First-principles data

crystal	symmetry	case	theory	remark	computed smallest valence-to-conduction band gap at the same k-point [eV]	measured
TiSrO3	P4/mbm	-	PBE	-	1.894	TiSrO3 (cubic perovskite): smallest direct gap 3.75 eV (298 K, Gamma-Gamma)
MgZnSe2	R3m	at 6 GPa	HSE06@PBE	-	3.032	-
ordered Ge0.1875Si0.8125	Cm	+2% strain along the [100] axis, no transverse cell relaxation	PBE0@PBE	-	1.766	-
Sc3Y2Al3N8	Cm	-	r2SCAN	-	1.623	-
InGaSe2	-	sheet, +0.75% biaxial strain in its plane	PBE0@PBE	-	2.849	-
ordered Ga0.75Al0.25N	P-43m	under uniaxial strain of -1% in the [111] direction	HSE06@PBE	-	3.407	Ga0.75Al0.25N (alloy, P63mc): band gap 3.95 eV (film, 106 nm, 300 K, spectroscopic ellipsometry)
ordered Si0.5Ge0.5O2	Cmmm	-	PBEsol	-	2.810	-
ordered Sn0.5Ge0.5C7	P-42m	-	HSE06@PBE	-	2.858	-
Al2PAs	R3m	+1.2% biaxial strain in the (0001) plane	PBE0	-	3.518	-
ScYN2	P4/mmm	-4.5% strain along the [100] axis, no transverse cell relaxation	HSE06	doubtful: the step to a band edge, which was taken from another method's bands, may not hold here	0.738	-
ScYSi2O7	C2	+3% biaxial strain in (010), no Poisson relaxation	GW (G₀W₀@PBEsol)	-	7.295	-
GaTlS2	-	nanosheet, +1% equibiaxial in-plane strain	HSE06@PBE	-	2.026	-